Ag₃SbO₃ (space group I4̄3m) by SevenNet-l3i5 (machine-learned potential) → atomic volume 16 A^3/atom
WVO4 (space group Cmmm), no spin by vdW-DF2 → atomic volume 11 A^3/atom
InGaS2, sheet, +1.5% biaxial strain in its plane by HSE06@PBE (remark: doubtful) → CBM depth below vacuum 4.3 eV
Pt3SSe5, sheet by PBEsol → electron effective mass m* 0.32 m0
Al₂Cd₃Si₃C₂ (space group P6̄m2), at p = 3 GPa by PET-OMat-S (machine-learned potential) → atomic volume 18 A^3/atom
Ti₄CdMgO₈ (space group F4̄3m) by PBEsol → ΔEf -2.7 eV atom⁻¹
α-lithium gallium oxide, uniaxial strain ∥ [112̄0]: +1.2% by MACE-MPA-0+D3(BJ) (machine-learned potential) → atomic volume 9 A^3/atom; vs expt.: unstrained LiGaO2 (Pna21): volume 10.75 Å³/atom (diffraction)
Ga₃InCu₄O₈ (space group P3̄m1), -3% (0001) biaxial strain by PBE → atomic volume 12 A^3/atom
PdRb₂C₂ (space group P3̄m1) by PET-OMAD-S (machine-learned potential) → atomic volume 26 A^3/atom; vs expt.: volume 26.30 Å³/atom (diffraction)
Ti₂LaKO₆ (space group P4/mmm) by PBE → ΔEf -3.0 eV atom⁻¹
Ni₆FeMn (space group P4/mmm), +2.4% (110) biaxial strain by PET-OMat-S (machine-learned potential) → atomic volume 12 A^3/atom
AlGa₂P₃ (space group R3) by PET-OMat-S (machine-learned potential) → ΔEf -0.5 eV atom⁻¹
NaNbO2 (space group P-3m1) by SevenNet-0 (machine-learned potential) → atomic volume 13 A^3/atom; vs expt.: NaNbO2 (P63/mmc): volume 11.01 Å³/atom (diffraction)
AlGaIn₂O₆ (space group Cm) by MACE-MPA-0 (machine-learned potential) → G_VRH 58.90 GPa, E_VRH 153.8 GPa, polycrystalline Poisson's ratio ν (Hill average) 0.305, polycrystalline longitudinal sound velocity 6.127 km s⁻¹, S-wave velocity of the polycrystalline material 3.243 km s⁻¹, Debye temperature derived from elastic moduli 464.8 K
Fe5Co2In12 (space group P-1) by PBE → atomic volume 19 A^3/atom
WSbI (space group P6̄m2), same cell size and shape as WBiI by rev-vdW-DF2 → average nearest-neighbor distance ⟨dNN⟩ 2.824 Å, average nearest-neighbor distance at the 3-coordinate Sb site 2.813 Å
VAsBr (space group P3m1), uniaxial strain ∥ [11̄00]: +1% by PBE+D3(BJ) → atomic volume 19 A^3/atom
BiInAg₉Au (space group Pm) by MACE-MPA-0 (machine-learned potential) → bulk modulus K 70 GPa
samarium(III) telluride (Sm₂Te₃) (space group Pnma) by LDA → atomic volume 30 A^3/atom
rock-salt chromium mononitride (space group Fm3̄m) by LAK (remark: not the ground state) → theoretical electronic band gap 0.0 eV
SnSi3C2Ge2 (space group Pm) by PET-MAD-S 1.6 (machine-learned potential) → lowest zone-centre optic mode frequency (negative when imaginary) 67.52 cm-1
TiSnBa₂O₆ (space group Amm2) by rigid-ion Morse (force field) (remark: doubtful) → atomic volume 13 A^3/atom
NbSi₃C₂Ge₂ (space group P3m1) by LDA → ΔEf 0.2 eV atom⁻¹
Ge5C7 (space group P3m1), at 1 GPa by rVV10 → lattice constant a 2.972 Å, c lattice constant 18.53 Å, density ρ 5.238 g/cm3, average nearest-neighbor distance ⟨dNN⟩ 1.822 Å, shortest Ge–neighbor distance in the first coordination shell 1.911 Å, longest Ge bond length in the first coordination shell 2.572 Å
MoNbN₂ (space group P6̄m2) by MACE-MPA-0 (machine-learned potential) → elastic constant C44 141.5 GPa
NbTaP₂ (space group Pmm2) by PBEsol → DOS near EF (about ±0.2 eV) 0.177 states/eV per atom, average Fermi velocity 3.565 10⁵ m/s, G_VRH 129.3 GPa, E_VRH 321.4 GPa, polycrystalline Poisson's ratio ν (Hill average) 0.243, polycrystalline longitudinal sound velocity 6.511 km s⁻¹
PtCoFe₂ (space group Amm2) by MACE-MPA-0 (machine-learned potential) → lowest zone-centre optic mode frequency (negative when imaginary) 88.82 cm-1
thallium tetrafluoroaluminate (TlAlF₄) (space group C2/c) by HSE06@PBE → theoretical minimum direct energy gap 5.487 eV
V₂S₂SeTe (space group P3m1), same cell size and shape as Mo₂S₂SeTe by PBE → magnetization M 0.3 μB/atom
Al₃YO₆ (space group C2/m), -2.4% (001) biaxial strain by PBE → electron effective mass m* 0.40 m0
InC (space group P6₃/mmc) by r2SCAN → DOS near EF (about ±0.2 eV) 0.470 states/eV per atom, average Fermi velocity 6.424 10⁵ m/s
InGa₂N₃ (space group R3), uniaxial strain ∥ [0001]: +0.8% by mBJ → hole effective mass (harmonic mean over directions) 0.524 m0